DFT results

[HSE06 hybrid DFT] SrP (P-62m): computed Eg = 1.14 eV
[HSE06 with spin-orbit coupling] CuAlTe2 (I-42d): computed Eg = 1.99 eV [observed: band gap = 2.06 eV (approximate)]
[evGW0] LHO pyrochlore: computed Eg = 6.88 eV [observed: La2Hf2O7 (Fd-3m): band gap = 5.6 eV (film, photoconductivity)]
[G0W0 with spin-orbit coupling] monoclinic Li₂Sn₂Se₃ (C2/c): computed Eg = 1.16 eV
[HSE06 hybrid DFT] ZrTi2N4 (Cmcm): computed Eg = 0.00 eV
[r2SCAN+rVV10] Sc2Mg2Co (I4/mmm): computed Eg = 0.00 eV
[PBE0] PbPdF4 (I4/mcm): computed Eg = 3.94 eV
[HSE06+D3] tetragonal BiSnO₂Cl (I4mm): computed Eg = 2.31 eV
[HSE06 hybrid DFT] monoclinic Zn₃Al₂S₆ (Cm): computed Eg = 3.67 eV
[DD-r2SCANH with spin-orbit coupling] tetragonal RbLiZnO₂ (I4̄m2): computed Eg = 5.62 eV
[r2SCAN+rVV10] Mn3FeS6 (R-3): computed Eg = 0.00 eV
[r2SCAN meta-GGA] tetragonal HfZr₁₂Al₃ (P4/mmm): computed Eg = 0.00 eV
[HSE06 hybrid DFT] Cs2AgYBr6 (I4/m): computed Eg = 4.56 eV
[HSE06+D3] tetragonal ZnBeTe₂ (I4̄2d): computed Eg = 2.68 eV
[r2SCAN+rVV10] NaBiGeTe3 (P3m1): computed Eg = 1.18 eV
[DD-RSH-CAM with spin-orbit coupling] baddeleyite-type niobium(V) oxynitride (P2₁/c): computed Eg = 2.82 eV [observed: NbON (P21/c): band gap = 2.1 eV (film)]
[r2SCAN meta-GGA] orthorhombic ZnSnSbP (I2₁2₁2₁): computed Eg = 0.14 eV
[HSE06 hybrid DFT] pyrite-type zinc diselenide: computed Eg = 1.67 eV
[DD-RSH-CAM with spin-orbit coupling] rhombohedral ordered MgTe₀.₅Se₀.₅ (R3m): computed Eg = 3.05 eV
[HSE06 hybrid DFT] Sc3GaO6 (Ia-3): computed Eg = 4.42 eV
[HSE06 hybrid DFT] orthorhombic La₃InO₆ (Cmc2₁): computed Eg = 4.28 eV
[HSE06 hybrid DFT] AgCo4InSe8 (F-43m): computed Eg = 0.94 eV
[HSE06 hybrid DFT] Cu2MgGeSe4 (I-42m): computed Eg = 1.22 eV
[HSE06 hybrid DFT] V3SCl7 (P3m1): computed Eg = 2.26 eV